Simulation summary

According to revTPSS, Ti4Nb3Al9 (P4/mmm) (biaxially strained by -3% in the (001) plane) has a density of electronic states g(E) within roughly 0.4 eV on either side of the Fermi level of 0.621 states/eV per atom and an average in-plane stress (tensile positive) of -7.352 GPa. According to r2SCAN, Sc4InN5 (R-3m) has a mean atomic volume of 11.7 A^3/atom. According to revPBE, GeCr2SiSe6 (R3) (remark: doubtful: it includes the strain energy of another functional's geometry) has a formation energy per atom of -0.40 eV/atom. In the lab, ZnSe (F-43m) shows a volume of 22.76 Å³/atom (diffraction). According to r2SCAN+D3(BJ), zinc-blende ZnSe (F-43m) has a mean atomic volume of 22.2 A^3/atom. At the PBEsol+SOC level, ScP2S4I (P4/mmm) (6 GPa) shows a density of electronic states g(E) within roughly 0.2 eV on either side of the Fermi level of 0.268 states/eV per atom. In experiments on BiCu3S3 (P212121), the formation enthalpy is -209.9 kJ/mol (298 K, EMF). At the MACE-MPA-0 (machine-learned potential) level, BiCu3S3 (R-3) shows a formation energy per atom of -0.20 eV/atom. According to SevenNet-0 (machine-learned potential), ScNbO4 (P-4m2) has a mean atomic volume of 10.7 A^3/atom. According to PBE, Rb2WCl6 (Fm-3m) has a density of electronic states g(E) within roughly 0.2 eV on either side of the Fermi level of 1.332 states/eV per atom. At the rSCAN level, ZrNF (F-43m) shows a formation energy per atom of -2.67 eV/atom. At the PBEsol+D3 level, RbPb2I5 (I4/mcm) (2 GPa) shows a me* of 0.35 m₀. At the MACE-MPA-0 (machine-learned potential) level, Ca3Ag3PAs2 (P-6) (+1.2% biaxial strain in the (0001) plane) shows an E_strain of 2.254 meV atom⁻¹ and an average in-plane stress (tensile positive) of 1.381 GPa. At the revPBE level, MoSeS (P-3m1) (+3.6% equibiaxial strain in (0001), other strain components zero) shows a calculated minimum direct band gap of 1.250 eV. According to LDA, CoAl2 (Cmmm) has a mass per unit volume of 5.108 g/cm³, a mean nearest-neighbor separation of 2.450 Å, a length of lattice vector a of 4.113 Å, a cell parameter along the b axis of 12.21 Å, a lattice constant c of 2.923 Å and a Co-site bond length averaged over the 12 nearest neighbours of 2.617 Å. According to PBEsol, Sn6Ge2SSe5Te2 (Pm) has a hole eff. mass (directional harmonic avg.) of 0.221 m₀. According to LDA, Zr3Si5C8 (P-4) (biaxially strained by +0.5% in the (100) plane) has an E_strain of 0.366 meV atom⁻¹ and an average in-plane stress (tensile positive) of 1.139 GPa. At the SevenNet-l3i5 (machine-learned potential) level, GeSnN2 (R-3m) shows an elastic stiffness constant C44 of 48.13 GPa, a Poisson's ratio νH in the Hill approximation of 0.376, a longitudinal wave velocity of the polycrystalline aggregate of 6.408 km s⁻¹, a polycrystalline transverse sound velocity of 2.856 km s⁻¹ and a Debye temperature from elastic wave velocities of 408.9 K. As measured, CsPbCl3 (Pm-3m) has a volume of 35.22 Å³/atom (diffraction). According to PBE, CsPbCl3 (I4/mcm) has a mean atomic volume of 36.7 A^3/atom. When unstrained CaF2 (fluorite, Fm-3m) is measured, the highest zone-centre phonon is 323 cm⁻¹ (single crystal, 300 K, Raman spectroscopy). At the LDA level, fluorite CaF2 (biaxially strained by -0.5% in the (111) plane) (remark: without LO-TO splitting) shows a highest Γ-point phonon frequency of 342 cm^-1. According to GW (G0W0@PBE), half-Heusler TiNiSi has a calculated band-gap energy of 1.25 eV. In the lab, unstrained BaTiO3 (Pm-3m) shows a band gap of 3.41 eV (thermal gap from high-temperature equilibrium conductivity (above 600 C), conductivity minimum vs PO2). At the r2SCAN0 level, cubic BaTiO3 (Pm-3m) (-4.5% biaxial strain in the (001) plane) shows a calculated band-gap energy of 4.21 eV. At the PBE level, a sheet of Bi2Se3 shows an electron affinity of 5.13 eV. At the PET-OMAD-S (machine-learned potential) level, tetragonal SrC2 (I4/mmm) (uniaxial [110] strain of +3%) shows an E_strain of 4.389 meV atom⁻¹ and a uniaxial tensile stress (negative in compression) of 2.398 GPa. At the PBE level, BaPSe3 (P2_1/c) (uniaxial [001] strain of -0.8%) shows a first-shell P bond distance (max.) of 2.274 Å and a mean strain normal to the load axis of 0.296 %. At the PET-MAD-S 1.6+D3(BJ) (machine-learned potential) level, Cd6SeSTe4 (C222) shows a formation energy per atom of -0.61 eV/atom.